DFT results

SnSi4 (Cm), Ge substituting for Si (site 2 of 5), 1 in 24 / HSE06 hybrid DFT / theoretical largest spacing between adjacent energy levels near the Fermi level: 0.586 eV / theoretical gap between the highest occupied and lowest unoccupied levels: 0.586 eV
MgPb2Sn2Se5 (Imm2, no. 44), neutral tin vacancy defect (site 2 of 2), 30-site supercell / r2SCAN meta-GGA / theoretical largest spacing between adjacent energy levels near the Fermi level: 0.495 eV / theoretical gap between the highest occupied and lowest unoccupied levels: 0.028 eV
Mg2Zn3Se2Te3 (Cm), Al substituting for Zn (site 1 of 3), 1 in 9 / r2SCAN+D3(BJ)-ATM / theoretical largest spacing between adjacent energy levels near the Fermi level: 1.451 eV / theoretical gap between the highest occupied and lowest unoccupied levels: 0.000 eV
Li2MgMnF6 (R3, no. 146), cadmium-for-lithium substitution (site 1 of 2), 1-in-8 replacement / DD-RSH-CAM / theoretical largest spacing between adjacent energy levels near the Fermi level: 5.426 eV / theoretical gap between the highest occupied and lowest unoccupied levels: 3.477 eV / net spin magnetisation per cell: 21 μB / highest spin moment of any atom: 4.537 μB
Ga2Se2Te (I41md), Ge substituting for Ga, 1 in 16 / DD-RSH-CAM (remark: doubtful) / theoretical largest spacing between adjacent energy levels near the Fermi level: 1.071 eV
ZrGe2Si3N8 (Cc, no. 9), neutral silicon on the germanium site (site 2 of 2), 28-site supercell / GW (G0W0 from PBEsol) / theoretical largest spacing between adjacent energy levels near the Fermi level: 4.543 eV / theoretical gap between the highest occupied and lowest unoccupied levels: 4.543 eV
vanadium diselenide, iodine-for-selenium substitution in a sheet, 4.17% I substitution / HSE06 hybrid DFT (remark: doubtful) / theoretical largest spacing between adjacent energy levels near the Fermi level: 0.516 eV / theoretical gap between the highest occupied and lowest unoccupied levels: 0.516 eV
silicon diselenide (P21/c, no. 14), antimony-for-selenium substitution (site 2 of 4), 1-in-16 replacement / DFT-LDA / theoretical largest spacing between adjacent energy levels near the Fermi level: 1.051 eV / theoretical gap between the highest occupied and lowest unoccupied levels: 0.217 eV [experimental value: undoped SiSe2 (phase not stated): band gap = 2.4 eV]
MgZn2O3 (I4/mmm, no. 139), indium-for-zinc substitution, 1-in-10 replacement / DFT (PBEsol) / theoretical largest spacing between adjacent energy levels near the Fermi level: 1.141 eV / theoretical gap between the highest occupied and lowest unoccupied levels: 0.000 eV [experimental value: MgZn2O3 (alloy, P63mc): band gap = 3.99 eV (film, optical transmission)]
In3Ga4P6As (Cm, no. 8), neutral indium vacancy defect (site 2 of 3), 28-site supercell / HSE06 hybrid DFT / theoretical largest spacing between adjacent energy levels near the Fermi level: 1.400 eV / theoretical gap between the highest occupied and lowest unoccupied levels: 0.000 eV
Cd4MnSe4Te (I-4, no. 82), phosphorus-for-tellurium substitution, 1-in-4 replacement / HSE06+SOC / theoretical largest spacing between adjacent energy levels near the Fermi level: 1.127 eV / net spin magnetisation per cell: 18.99 μB / highest spin moment of any atom: 4.448 μB / largest single-atom μ_orb (magnitude): 0.047 μB
cesium bismuth bromide perovskite, tellurium-for-bromine substitution (next to 2 Bi), 1-in-18 replacement / B3PW91 / theoretical largest spacing between adjacent energy levels near the Fermi level: 1.700 eV / theoretical gap between the highest occupied and lowest unoccupied levels: 0.000 eV / net spin magnetisation per cell: 1 μB / highest spin moment of any atom: 0.595 μB [experimental value: undoped Cs3Bi2Br9 (P-3m1): optical gap = 2.66 eV (powder, diffuse reflectance)]
CoB2SnO6 (R-3, no. 148), nitrogen-for-oxygen substitution, 1-in-18 replacement / r2SCAN0 (remark: doubtful) / theoretical largest spacing between adjacent energy levels near the Fermi level: 3.978 eV
Ca2NbN3 (Cmc21, no. 36), carbon-for-nitrogen substitution (5-fold site), 5.56% C substitution / DFT (PBEsol) / theoretical largest spacing between adjacent energy levels near the Fermi level: 1.954 eV / theoretical gap between the highest occupied and lowest unoccupied levels: 0.346 eV
Cd3HgSeTe3 (P1, no. 1), antimony-for-tellurium substitution (site 1 of 3), 1-in-12 replacement / HSE06 hybrid DFT / theoretical largest spacing between adjacent energy levels near the Fermi level: 0.553 eV / theoretical gap between the highest occupied and lowest unoccupied levels: 0.000 eV
In7AlP7As (Pm, no. 6), neutral indium vacancy defect (site 4 of 7), 32-site supercell / HSE06 hybrid DFT / theoretical largest spacing between adjacent energy levels near the Fermi level: 0.260 eV / theoretical gap between the highest occupied and lowest unoccupied levels: 0.000 eV